Calculated properties

BLYP predicts that AuInO (Cmme) has a calculated band gap of 0.00 eV. rev-vdW-DF2 predicts that TaTi2ReS8 (P2/m) has a calculated band gap of 0.00 eV. r2SCAN predicts that Cu3Ni (I4/mmm) has a calculated band gap of 0.00 eV. Experimentally, Cu0.75Ni0.25 (alloy, Fm-3m) has a band gap of 0 eV (metallic, no gap). HSE06@PBE predicts that InAl2P3 (Pmm2) (+3% uniaxial strain along [010]) has a calculated band gap of 2.05 eV. PBEsol gives SeTeZn2 (Pm) a calculated band gap of 0.94 eV. As measured, ZnSe0.5Te0.5 (alloy, F-43m) has a band gap of 2.3 eV. PBEsol gives Co2Ni2Pd (R-3m) (+2% biaxial strain in the (0001) plane, other dimensions held) a calculated band gap of 0.00 eV. PBE predicts that Al2N5Sc3 (R-3m) (-0.5% uniaxial strain along [0001]) has a calculated band gap of 0.25 eV. LDA predicts that CoO4SiZn (Imma) (-1% biaxial strain in the (100) plane) has a calculated band gap of 0.34 eV. r2SCAN0 predicts that Ge2S5SbSc (P3m1) has a calculated band gap of 1.81 eV. GW (G₀W₀@PBE) gives AlSb (-3% uniaxial strain along [111]) a calculated band gap of 1.32 eV. As measured, unstrained AlSb (F-43m) has a band gap of 1.6 eV. PBE gives BaBiO3 (Pm-3m) a calculated band gap of 0.00 eV. rev-vdW-DF2 predicts that an atomically thin sheet of As2Se4Sn has a calculated band gap of 0.27 eV. HSE06@PBE gives BrMgNZn (R3m) (at 1.5 GPa) a calculated band gap of 2.54 eV. LDA predicts that GaInTe2 (P3m1) has a calculated band gap of 0.20 eV. r2SCAN0 gives KMgSb (P4/nmm) a calculated band gap of 2.95 eV. HSE06 gives an atomically thin sheet of Br6PbTi (+3.2% uniaxial strain along a shortest lattice vector) a calculated band gap of 2.37 eV.